First-principles data

wurtzite SiGe, -2.4% uniaxial strain along [0001] by LDA => volume 20.2 Å³ per atom
Mo₂AlCuS₈ (P2, #3) by r2SCAN => density 4.234 g/cm³, mean distance to the nearest neighbour 2.335 Å, lattice constant a 5.263 Å, lattice constant b 6.862 Å, lattice constant c 5.856 Å, β of the conventional cell 92.24 °
In₂CuLiS₄ (I4̄, #82) by PBE0+D4 => calculated band gap 2.52 eV
antiperovskite Mn3PdN (Pm-3m) by PBEsol (remark: not the ground state) => net magnetic moment 1.75 μB per atom
Al₃CuNiCo (P4mm, #99) by PBEsol => calculated band gap 0.00 eV
Zn₅S₃SeTe (R3m, #160) by MACE-MPA-0 (machine-learned potential) (remark: without LO-TO splitting) => highest zone-center phonon frequency 303 cm⁻¹
HfBaCs₂S₄ (P3̄m1, #164) by RPBE => volume 32.5 Å³ per atom
AlIn₅P₃As₃ (P3m1, #156), +1.8% shear strain between [11-20] and [1-100] by PBEsol => calculated smallest direct gap 0.244 eV
CdSb (Pbca, #61), +1.5% biaxial strain in the (001) plane by PBE+D3 => energy relative to the unstrained cell 2.800 meV/atom, mean in-plane stress, positive in tension 0.986 GPa
hexagonal Y₂O₃ (P3̄m1, #164) by SevenNet-0 (machine-learned potential) => formation energy -3.52 eV per atom [measured: Y2O3 (C-type, Ia-3): formation enthalpy -1905 kJ/mol, or -3.949 eV/atom]
Al₂NiTi (Pmc2₁, #26), +3% biaxial strain in the (100) plane, other dimensions held by PBEsol => density of states within about 0.2 eV of the Fermi level 0.824 states/eV per atom, energy relative to the unstrained cell 19.56 meV/atom, mean in-plane stress, positive in tension 7.543 GPa
Mg2Pb (Fm-3m) by r2SCAN => volume 26.5 Å³ per atom [measured: volume 26.62 Å³/atom (diffraction)]
Ni₄Ti₃ (R3̄, #148) by r2SCAN => volume 12.8 Å³ per atom [measured: volume 13.03 Å³/atom (293 K, diffraction)]
LaPdRuSn2 (I-4m2), +0.8% uniaxial strain along [001] by PBEsol => volume 21.9 Å³ per atom
Ga₂Cd₃O₆ (R3m, #160) by MACE-MPA-0 (machine-learned potential) => bulk modulus 122 GPa
B2 RuAl (Pm3̄m, #221) by vdW-DF-cx => volume 13.3 Å³ per atom [measured: volume 13.39 Å³/atom (diffraction)]
Ca₅As₃H (P6₃/mcm, #193), +2% biaxial strain in the (0001) plane by B3LYP => calculated band gap 1.50 eV
Co₉MoTa₂ (R3m, #160), +1.6% biaxial strain in the (0001) plane, other dimensions held by EAM (force field) => energy relative to the unstrained cell 8.652 meV/atom, mean in-plane stress, positive in tension 6.821 GPa
Ni₂PdPtSi₄ (Pm, #6), +2.4% biaxial strain in the (001) plane, other dimensions held by PBE => density of states within about 0.2 eV of the Fermi level 0.279 states/eV per atom, energy relative to the unstrained cell 16.87 meV/atom, mean in-plane stress, positive in tension 7.839 GPa
In4AlP4Sb (Cm) by PBE (remark: doubtful: the gap is so narrow that the bands may be crossed or inverted) => calculated band gap 0.02 eV
AlGa₂P₂Sb (P3m1, #156) by MACE-MPA-0 (machine-learned potential) => shear modulus (Hill average) 32.38 GPa, Young's modulus (Hill average) 83.68 GPa, elastic constant C11 110.2 GPa, elastic constant C12 44.01 GPa, elastic constant C13 40.60 GPa, elastic constant C33 135.4 GPa
ZnTe, +2% biaxial strain in the (001) plane by PBE => calculated band gap 0.81 eV [measured: unstrained ZnTe (F-43m): band gap 2.3 eV (bulk)]
Ca7NiPt2O12 (R32) by r2SCAN => largest spin moment on one atom 1.640 μB
SnHfO₄ (P2₁/c, #14), +2% uniaxial strain along [001] by HSE06@PBE => calculated band gap 4.30 eV